Within MS0, Ca<sub>2</sub>Co<sub>3</sub>Zn (space group R-3m, #166) (in the Ca<sub>2</sub>Rh<sub>3</sub>Zn lattice) is found to have a density of states within about 0.2 eV of the Fermi level of 0.596 states/eV per atom, a spin polarisation near the Fermi level of -25.98 % and a largest spin moment on one atom of 1.626 μB.
Within DFT (LDA), tetracobalt nitride (Co<sub>4</sub>N) (space group Pm-3m, #221) is found to have a density of states within about 0.2 eV of the Fermi level of 1.434 states/eV per atom, a spin polarisation near the Fermi level of -75.34 % and a largest spin moment on one atom of 1.847 μB. In experiments on Co4N (Pm-3m), the ordered moment is 1.48 μB (film, for Co, 300 K, XMCD).
Within DFT-PBEsol, ordered Sn<sub>0.5</sub>Si<sub>3.5</sub>C (space group Cm, #8) is found to have a density of states within about 0.2 eV of the Fermi level of 0.063 states/eV per atom.
Within HSE06+D3(BJ), ordered Zr<sub>0.5</sub>Ti<sub>0.5</sub>Te<sub>2</sub> (space group P2/m, #10) (-2% uniaxial strain parallel to [001]) (remark: doubtful) is found to have a density of states within about 0.2 eV of the Fermi level of 0.202 states/eV per atom.
Within GAM, FeGa (space group Pm-3m, #221) is found to have a density of states within about 0.2 eV of the Fermi level of 1.161 states/eV per atom, a mean Fermi velocity of 3.080 10⁵ m/s, a spin polarisation near the Fermi level of -76.26 %, an elastic constant C11 of 107.6 GPa, an elastic constant C12 of 136.9 GPa and an elastic constant C44 of 123.5 GPa.
YCd2 (space group Cmcm) was studied in DFT-PBEsol, where its density of states within about 0.2 eV of the Fermi level equals 0.563 states/eV per atom.
Sc<sub>2</sub>Rh<sub>4</sub>ZnAl (space group R-3m, #166) (in the Sc<sub>2</sub>Rh<sub>4</sub>ZnSn lattice) was studied in DFT-r2SCAN, where its density of states within about 0.2 eV of the Fermi level equals 0.320 states/eV per atom, its shear modulus (Hill average) equals 67.31 GPa, its Young's modulus (Hill average) equals 173.5 GPa, its elastic constant C11 equals 227.0 GPa, its elastic constant C12 equals 93.11 GPa and its elastic constant C13 equals 91.55 GPa.
Nb2Ge (space group I4/mcm) was studied in DFT-PBEsol, where its density of states within about 0.2 eV of the Fermi level equals 0.680 states/eV per atom, its shear modulus (Hill average) equals 95.94 GPa, its Young's modulus (Hill average) equals 246.9 GPa, its elastic constant C11 equals 309.2 GPa, its elastic constant C12 equals 139.1 GPa and its elastic constant C13 equals 140.8 GPa.
SnPt<sub>2</sub>S<sub>2</sub>Se<sub>4</sub> (space group P3m1, #156) (-0.75% uniaxial strain parallel to [0001]) was studied in rev-vdW-DF2, where its density of states within about 0.2 eV of the Fermi level equals 0.143 states/eV per atom, its energy relative to the unstrained cell equals 0.169 meV/atom and its uniaxial stress, positive in tension equals -0.187 GPa.
Rh<sub>4</sub>CuAl<sub>3</sub> (space group Pmmm, #47) (at 3 GPa) was studied in DFT-PBEsol, where its density of states within about 0.2 eV of the Fermi level equals 0.417 states/eV per atom.
Within DFT (LDA), Cu<sub>6</sub>CoNi (space group P-6m2, #187) is found to have a density of states within about 0.2 eV of the Fermi level of 0.602 states/eV per atom and a largest spin moment on one atom of 1.512 μB.
Cu<sub>3</sub>SbS<sub>4</sub> (space group P-43m, #215) (-2% equibiaxial strain in (110)) was studied in DFT-PBEsol, where its density of states within about 0.2 eV of the Fermi level equals 0.498 states/eV per atom, its energy relative to the unstrained cell equals 2.890 meV/atom and its mean in-plane stress, positive in tension equals -1.142 GPa.
ordered Cs<sub>0.5</sub>Na<sub>0.5</sub>CdSb (space group P-3m1, #164) was studied in PBEsol+D3(BJ), where its density of states within about 0.2 eV of the Fermi level equals 0.069 states/eV per atom.
A15 Cr<sub>3</sub>Ir (-1.5% equibiaxial strain in (001)) was studied in mBEEF, where its density of states within about 0.2 eV of the Fermi level equals 1.344 states/eV per atom, its energy relative to the unstrained cell equals 9.406 meV/atom and its mean in-plane stress, positive in tension equals -8.769 GPa.
Within DFT-PBEsol, V<sub>3</sub>N (space group P6<sub>3</sub>22, #182) is found to have a density of states within about 0.2 eV of the Fermi level of 1.140 states/eV per atom.
Ag<sub>2</sub>AuIn<sub>4</sub> (space group C2/m, #12) (in the Pd<sub>2</sub>AuIn<sub>4</sub> lattice) was studied in DFT-r2SCAN, where its density of states within about 0.2 eV of the Fermi level equals 0.332 states/eV per atom.
Ta<sub>2</sub>V<sub>3</sub>W (space group R-3m, #166) (+1% equibiaxial strain in (11-20)) was studied in DFT-HSE06, where its density of states within about 0.2 eV of the Fermi level equals 0.277 states/eV per atom, its energy relative to the unstrained cell equals 3.620 meV/atom and its mean in-plane stress, positive in tension equals 3.662 GPa.
Within v2-sregTM, CrSn2 (space group P6222) (-0.75% biaxial strain in the (0001) plane) is found to have a density of states within about 0.2 eV of the Fermi level of 0.611 states/eV per atom, a spin polarisation near the Fermi level of 0.38 % and a largest spin moment on one atom of 2.847 μB.
Within DFT-PBEsol, SrHg<sub>5</sub>P<sub>4</sub> (space group P-3m1, #164) is found to have a density of states within about 0.2 eV of the Fermi level of 0.242 states/eV per atom.
LaRuAl (space group C2/m, #12) was studied in OFR2, where its density of states within about 0.2 eV of the Fermi level equals 0.624 states/eV per atom.
VCrPt<sub>6</sub> (space group P4/mmm, #123) (-1.5% equibiaxial strain in (001)) was studied in DFT-r2SCAN, where its density of states within about 0.2 eV of the Fermi level equals 0.907 states/eV per atom, its spin polarisation near the Fermi level equals 45.01 %, its largest spin moment on one atom equals 3.324 μB, its energy relative to the unstrained cell equals 7.934 meV/atom and its mean in-plane stress, positive in tension equals -6.051 GPa.
Within DFT-r2SCAN, Sc<sub>5</sub>Rh<sub>4</sub>Pd (space group P4/mmm, #123) is found to have a density of states within about 0.2 eV of the Fermi level of 0.426 states/eV per atom.
Within DFT (LDA), ZrTiGe (space group P-62m, #189) (at 15 GPa) is found to have a density of states within about 0.2 eV of the Fermi level of 0.677 states/eV per atom.
W<sub>2</sub>MnRu<sub>3</sub> (space group P4/mmm, #123) was studied in DFT-r2SCAN (remark: not the ground state), where its density of states within about 0.2 eV of the Fermi level equals 0.840 states/eV per atom and its spin polarisation near the Fermi level equals 24.99 %.